When the indium aluminum phosphide InAlP2 [R3m, #160] (lattice parameters set to GaAlP2 values) is calculated with revTPSS, the calculated minimum direct band gap is 2.157 eV. In the lab, Al0.5In0.5P (alloy, F-43m) shows a smallest direct gap of 2.61 eV (film, 6e+17 carriers per cm³, p-type cladding layer in laser structure, photoreflectance). We ran r2SCAN meta-GGA on the Pd-Pb compound PdPb2 [I4/mcm, #140] and found that its atomic volume is 23 Å^3/atom. Experimentally, it has a volume of 22.95 Å³/atom (diffraction).